Calculated properties

## barium scandium oxide (Ba₂Sc₂O₅) [Pnma, No. 62]
HSE06 hybrid DFT results
calculated smallest valence-to-conduction band separation at the same k-point: 4.16 eV
calculated E_gap with SO coupling: 4.16 eV

## LiAl(IO₃)₄ [P-1, No. 2]
HSE06 hybrid DFT results
calculated smallest valence-to-conduction band separation at the same k-point: 5.06 eV
calculated E_gap with SO coupling: 4.84 eV
calculated smallest same-k valence-to-conduction gap with SOC: 4.96 eV

## thallium bismuth fluoride (Tl₂BiF₅) [Immm, No. 71]
r2SCAN meta-GGA results
calculated smallest valence-to-conduction band separation at the same k-point: 4.08 eV
calculated E_gap with SO coupling: 3.26 eV

## V2Os3Si2 [R3m]
HSE06 hybrid DFT results
calculated smallest valence-to-conduction band separation at the same k-point: 1.31 eV
calculated E_gap with SO coupling: 0.52 eV
calculated smallest same-k valence-to-conduction gap with SOC: 1.19 eV

## Cs₂MgGeS₄ [Fddd, No. 70]
HSE06 hybrid DFT results
calculated smallest valence-to-conduction band separation at the same k-point: 3.91 eV
calculated E_gap with SO coupling: 3.91 eV

## Bi2OS2 [P4/nmm]
GW (G0W0@r2SCAN) results
calculated smallest valence-to-conduction band separation at the same k-point: 1.37 eV
QP renormalization factor Z_VBM: 0.76
Z(CBM): 0.78
calculated E_gap with SO coupling: 0.77 eV
calculated smallest same-k valence-to-conduction gap with SOC: 0.77 eV
observed: optical gap 0.99 eV (from a Tauc plot that assumes a direct transition, at an unstated temperature, by diffuse reflectance, on a powder)

## calcium manganese hafnium oxide (CaMn₂HfO₆) [R3, No. 146]
r2SCAN+U results
calculated smallest valence-to-conduction band separation at the same k-point: 1.08 eV
calculated E_gap with SO coupling: 0.79 eV

## C₅H₁₈N₂O₂₁Se₆V₃ [P1, No. 1]
HSE06 hybrid DFT results
calculated smallest valence-to-conduction band separation at the same k-point: 3.88 eV

## cesium rubidium iodide (CsRb₂I₃) [P-3m1, No. 164]
HSE06 hybrid DFT results
calculated smallest valence-to-conduction band separation at the same k-point: 4.93 eV
calculated E_gap with SO coupling: 4.59 eV
calculated smallest same-k valence-to-conduction gap with SOC: 4.59 eV

## cubic perovskite BaGeO3 [Pm-3m]
HSE06 hybrid DFT results
calculated smallest valence-to-conduction band separation at the same k-point: 1.04 eV
calculated E_gap with SO coupling: 0.87 eV
calculated smallest same-k valence-to-conduction gap with SOC: 0.95 eV

## Sr3SiAs4 [Pnma]
HSE06 hybrid DFT results
calculated smallest valence-to-conduction band separation at the same k-point: 1.70 eV
calculated E_gap with SO coupling: 1.69 eV

## LiAgCu2O2 [Ibam]
HSE06 hybrid DFT results
calculated smallest valence-to-conduction band separation at the same k-point: 2.22 eV
calculated E_gap with SO coupling: 2.14 eV

## rubidium promethium uranium sulfide (Rb₂Pm₂US₆) [C2/m, No. 12]
HSE06 hybrid DFT results
remark: 4f levels left out
calculated smallest valence-to-conduction band separation at the same k-point: 2.77 eV

## NiSe₂O₅ [C2/c, No. 15]
r2SCAN+U+rVV10 results
calculated smallest valence-to-conduction band separation at the same k-point: 2.63 eV

## SrLuSi₄N₇ [P6₃mc, No. 186]
HSE06 hybrid DFT results
calculated smallest valence-to-conduction band separation at the same k-point: 4.48 eV
calculated E_gap with SO coupling: 4.31 eV

## K₂HI₂O₆Cl [Pca2₁, No. 29]
HSE06 hybrid DFT results
calculated smallest valence-to-conduction band separation at the same k-point: 4.29 eV
calculated E_gap with SO coupling: 4.22 eV
calculated smallest same-k valence-to-conduction gap with SOC: 4.22 eV

## Fr2PoBr4Cl2 [I4/mmm]
r2SCAN+rVV10 results
calculated smallest valence-to-conduction band separation at the same k-point: 3.22 eV
calculated E_gap with SO coupling: 2.06 eV
calculated smallest same-k valence-to-conduction gap with SOC: 2.20 eV

## Ca₃Ga₂Si₃O₁₂ garnet
HSE06 hybrid DFT results
calculated smallest valence-to-conduction band separation at the same k-point: 6.44 eV
calculated E_gap with SO coupling: 6.44 eV

## CaGaO(BO3) [Ccc2]
HSE06 hybrid DFT results
calculated smallest valence-to-conduction band separation at the same k-point: 5.93 eV
calculated E_gap with SO coupling: 5.86 eV

## cesium rubidium indium chloride (Cs₂RbInCl₄) [P2/m, No. 10]
HSE06 hybrid DFT results
calculated smallest valence-to-conduction band separation at the same k-point: 4.31 eV
calculated E_gap with SO coupling: 4.07 eV

## CsK2AgO2 [I4/mmm]
HSE06 hybrid DFT results
calculated smallest valence-to-conduction band separation at the same k-point: 2.95 eV
calculated E_gap with SO coupling: 2.75 eV

## CsNaRuCl6 [C2]
HSE06 hybrid DFT results
calculated smallest valence-to-conduction band separation at the same k-point: 1.89 eV

## PaP₂S₆ [P4₂/m, No. 84]
HSE06 hybrid DFT results
calculated smallest valence-to-conduction band separation at the same k-point: 2.34 eV

## Sr2HgNpS5 [Cmc21]
r2SCAN+rVV10 results
calculated smallest valence-to-conduction band separation at the same k-point: 1.10 eV
calculated E_gap with SO coupling: 0.80 eV

## silver molybdenum fluoride (AgMoF₆) [P-1, No. 2]
HSE06 hybrid DFT results
calculated smallest valence-to-conduction band separation at the same k-point: 1.99 eV

## spinel CoCr2O4 [Fd-3m]
HSE06 hybrid DFT results
calculated smallest valence-to-conduction band separation at the same k-point: 3.91 eV
observed: band gap 2.5 eV (single crystal, 10 K, optical conductivity onset from reflectivity)

## C₁₄H₂₆N₂O₈ [C2, No. 5]
HSE06 hybrid DFT results
calculated smallest valence-to-conduction band separation at the same k-point: 4.61 eV
calculated E_gap with SO coupling: 4.55 eV

## C₁₂H₁₇IO₃ [P2₁, No. 4]
HSE06 hybrid DFT results
calculated smallest valence-to-conduction band separation at the same k-point: 4.62 eV
calculated E_gap with SO coupling: 4.51 eV
calculated smallest same-k valence-to-conduction gap with SOC: 4.54 eV

## lithium cobalt fluoride (Li₂CoF₅) [C2/c, No. 15]
HSE06 hybrid DFT results
calculated smallest valence-to-conduction band separation at the same k-point: 4.21 eV

## C₂₈H₂₉ClCuN₃O₄ [P1, No. 1]
HSE06 hybrid DFT results
calculated smallest valence-to-conduction band separation at the same k-point: 3.60 eV
calculated E_gap with SO coupling: 3.59 eV

## Na2TbInCl6 [R3]
HSE06 hybrid DFT results
remark: 4f levels left out
calculated smallest valence-to-conduction band separation at the same k-point: 4.60 eV

## C14H8CuN6O2 [P-1]
HSE06 hybrid DFT results
calculated smallest valence-to-conduction band separation at the same k-point: 2.58 eV